{"compound": "Mo2SSe3", "space_group": "Pm, no. 6", "method": "rev-vdW-DF2", "computed band gap [eV]": 0.00}
{"compound": "FePbGe", "space_group": "P4/mbm", "method": "rSCAN", "computed band gap [eV]": 0.00}
{"compound": "WMo5", "space_group": "P-3m1", "method": "TM", "computed band gap [eV]": 0.00}
{"compound": "CuPt-ordered Ga2PAs", "system": "external pressure of 0.5 GPa", "method": "GLLB-SC", "computed band gap [eV]": 1.84, "expt.": "GaP0.5As0.5 (alloy, F-43m) at ambient pressure: band gap = 2.05 eV"}
{"compound": "Au8Zn2Ga", "space_group": "C2/m", "method": "HSE06", "computed band gap [eV]": 0.00}
{"compound": "Mg3WN4", "space_group": "C2/m", "method": "RS-DDH", "computed band gap [eV]": 3.32}
{"compound": "Cd2Pd6B", "space_group": "Fm-3m, no. 225", "method": "WC", "computed band gap [eV]": 0.00}
{"compound": "YCuS2", "space_group": "C2/m", "system": "on the lattice of YCuSe2", "method": "HSE12s", "computed band gap [eV]": 3.01}
{"compound": "MoCr2C", "space_group": "Cmcm, no. 63", "system": "+0.75% strain applied along the [100] axis", "method": "r²SCAN", "computed band gap [eV]": 0.00}
{"compound": "Ti4WC4N", "space_group": "R-3m, no. 166", "method": "HSE06", "computed band gap [eV]": 0.00}
{"compound": "WIr8", "space_group": "I4/mmm, no. 139", "method": "vdW-DF-C09", "computed band gap [eV]": 0.00}
{"compound": "Ga3Al2P4Sb", "space_group": "Imm2, no. 44", "system": "+4.5% biaxial (001) strain at constant perpendicular cell length", "method": "MN15", "computed band gap [eV]": 2.65}
{"compound": "RuBi4Br2", "space_group": "I4/m, no. 87", "method": "HSE06+D3", "computed band gap [eV]": 1.23}
{"compound": "C2H6Se6", "space_group": "P2_1/c, no. 14", "system": "-1.5% strain applied along the [010] axis", "method": "HSE06+D3", "computed band gap [eV]": 1.38}
{"compound": "GeSbTe3", "space_group": "P21/m", "system": "+1.5% shear strain between [010] and [100]", "method": "HSE06", "computed band gap [eV]": 0.00}
{"compound": "cobalt phosphorus trisulfide", "space_group": "C2/m, no. 12", "method": "LDA", "computed band gap [eV]": 0.00}
{"compound": "Na2ZnBr4", "space_group": "Cmmm, no. 65", "system": "biaxially strained by +1% in the (001) plane", "method": "MGGAC", "computed band gap [eV]": 4.53}
{"compound": "SrZn7O8", "space_group": "P3m1, no. 156", "system": "cell parameters taken from CaZn7O8", "method": "HSE06", "computed band gap [eV]": 2.71}
{"compound": "Pb3MgSe4", "space_group": "R-3m, no. 166", "system": "+1.5% strain applied along the [1-100] axis", "method": "PBEsol", "computed band gap [eV]": 0.23}
{"compound": "PtNb2Te6", "space_group": "C2/m, no. 12", "method": "PBEsol+DMFT", "computed band gap [eV]": 0.00}
{"compound": "Ta2Ir12AlGa", "space_group": "I4/mmm", "method": "MVS", "computed band gap [eV]": 0.00}
{"compound": "epsilon-FeSi-type nickel monosilicide", "system": "[001]–[110] shear strain: +4.5%", "method": "OFR2", "computed band gap [eV]": 0.00, "expt.": "unstrained NiSi (Pnma): band gap = 0 eV (a metal, no gap)"}
{"compound": "carbon dioxide", "space_group": "Cmce, no. 64", "method": "HSE06", "computed band gap [eV]": 8.44}
{"compound": "Na3Ba3As2Bi", "space_group": "P-62m", "system": "at 4.5 GPa", "method": "GW (G0W0@HSE06)", "computed band gap [eV]": 1.61}